Simulation summary

HSE06 run on MgCd₄Se₂Te₃ (space group R3m), under 6 GPa pressure finished: volume = 29 Å³/atom
PBEsol run on FeB-type HfSi finished: formation energy = -0.9 eV/atom [lab value: formation enthalpy = -142.26 kJ/mol, or -0.73719 eV/atom]
r2SCAN run on TaNi₂Si₃ (space group P4̄m2) finished: density of states within about 0.2 eV of the Fermi level = 0.456 states/eV per atom
PBEsol run on Sn₃GeS₈ (space group P1) finished: electron effective mass = 0.31 m_e
PBEsol run on CaZn₃V₂O₈ (space group R3̄m) finished: longitudinal speed of sound in a polycrystal = 6.729 km/s, transverse speed of sound in a polycrystal = 3.223 km/s, elastic Debye temperature = 484.0 K
r2SCAN run on KMgAs (space group P4/nmm) finished: formation energy = -0.9 eV/atom
HSE06 run on Ti₄CN₂ (space group I4/mmm), lattice parameters set to Hf₄CN₂ values finished: theoretical band gap = 0.0 eV
MACE-MPA-0 (machine-learned potential) run on Mg₄Au₄GaSn₃ (space group P4̄3m), lattice parameters set to Mg₄Au₄Al₃Ga values finished: lowest optical phonon at the zone centre (negative if imaginary) = 61.43 cm⁻¹
HSE06 run on Sc₂TeSe₃ (space group P1) finished: hole mass (harmonic mean over directions) = 0.380 m_e, energy of mixing from ScSe2 and ScTe2 in the C2/m structure = 14.88 meV/atom
SevenNet-l3i5 (machine-learned potential) run on CrRh (space group Pmma), at 2 GPa finished: volume = 13 Å³/atom
TPSS run on Zr₂S₃Te (space group P3m1) (remark: doubtful: it includes the strain energy of another functional's geometry) finished: formation energy = -1.4 eV/atom
TASK run on Ba₄SrAu₂O₈ (space group I4/mmm) finished: electron effective mass = 0.82 m_e
MACE-MPA-0 (machine-learned potential) run on SrMgO₄ (space group C2) finished: bulk modulus = 92 GPa
PBEsol run on Al4NP2Sb (space group P-4m2), +0.8% biaxial strain in the (110) plane finished: volume = 19 Å³/atom
TM run on AlInTeS5 (space group P1) finished: volume = 25 Å³/atom
HSE06 run on Ag₂InAlSe₄ (space group I4̄) (remark: without LO-TO splitting) finished: highest zone-center phonon = 348 cm-1
r2SCAN run on HfPb₂GeO₈ (space group Immm) finished: lowest optical phonon at the zone centre (negative if imaginary) = 54.09 cm⁻¹, mean lattice thermal conductivity at 300 K = 9.410 W/(m K), mean lattice thermal conductivity at 300 K with a single isotope of each element = 9.442 W/(m K)
r2SCAN+SOC run on In₅N₂PAs₂ (space group R3m), +2.4% biaxial (0001) strain at constant perpendicular cell length finished: density of states within about 0.2 eV of the Fermi level = 0.076 states/eV per atom
PBEsol run on ZnTl₂SnP₄ (space group I4̄2m) finished: volume = 25 Å³/atom
PBEsol run on TaS₂F (space group Imma) finished: lowest optical phonon at the zone centre (negative if imaginary) = -79.58 cm⁻¹
PET-OMat-S+D3(BJ) (machine-learned potential) run on AsSBr (space group P1̄), under 2 GPa pressure finished: lowest optical phonon at the zone centre (negative if imaginary) = 74.65 cm⁻¹
vdW-DF-C09 run on In₄Se₃S (space group Pm) finished: volume = 29 Å³/atom
HSE06 run on GeHfO₄ (space group C222₁) finished: volume = 25 Å³/atom [lab value: GeHfO4 (I41/a): volume = 10.34 Å³/atom (diffraction)]
r2SCAN run on zinc-blende PbS finished: highest zone-centre vibration of the computed cell = 225.5 cm⁻¹
HSE06 run on Sr₂PtAuN (space group P4/mmm) (remark: doubtful: it includes the strain energy of another functional's geometry) finished: formation energy = -0.7 eV/atom
HSEsol run on Ca₂IrAgC (space group P4/mmm) finished: theoretical band gap = 0.0 eV
PBEsol run on AlGaN₂ (space group P4/mmm) finished: highest zone-centre vibration of the computed cell = 641.3 cm⁻¹, energy of mixing from AlN and GaN in the Fm-3m structure = 35.34 meV/atom
HSE06 run on TaPt₆Sn (space group P4/mmm) (remark: without LO-TO splitting) finished: highest zone-center phonon = 177 cm-1
PBEsol run on Ba2Sr2Cd4Si3Ge (space group I4mm) finished: volume = 26 Å³/atom
rVV10 run on TaW₃Rh₂ (space group Cmmm) (remark: doubtful: it includes the strain energy of another functional's geometry) finished: formation energy = -0.1 eV/atom
HSE06+D3(BJ) run on InAlGa₂TeSe₃ (space group Cm), -0.8% (100) biaxial strain finished: lowest optical phonon at the zone centre (negative if imaginary) = 47.59 cm⁻¹
HSE06 run on Mo₂PtB₂ (space group Immm), lattice parameters set to Mo₂CoB₂ values finished: density of states within about 0.2 eV of the Fermi level = 0.300 states/eV per atom